- FrScSe2 in R-3m: r²SCAN average electron effective mass 0.55 m₀
- Ti-Zn-Bi compound TiZnBi in I4/mmm, +1.8% shear strain between [110] and [001]: PBEsol D(E) averaged from about 0.2 eV below to about 0.2 eV above EF 0.650 states/eV per atom, strain energy per atom 0.864 meV atom⁻¹, tangential stress 0.776 GPa
- 1T-palladium diselenide: PET-MAD-S 1.6 (machine-learned potential) (remark: without LO-TO splitting) top zone-centre optical mode 227 cm⁻¹; vs expt.: PdSe2 (orthorhombic puckered pentagonal layered, Pbca): highest zone-centre phonon 271.5 cm⁻¹ (300 K, Raman)
- LaLuH4 (lanthanum lutetium hydride) in P4/mmm, 1 + 1 superlattice: PBEsol D(E) averaged from about 0.4 eV below to about 0.4 eV above EF 0.269 states/eV per atom, G_VRH 45.36 GPa, Young's modulus (Voigt–Reuss–Hill average) 114.3 GPa, direction-averaged Drude plasma frequency 3.976 eV, unscreened plasma energy in the basal plane 3.979 eV, free-carrier plasma energy in the c direction 3.969 eV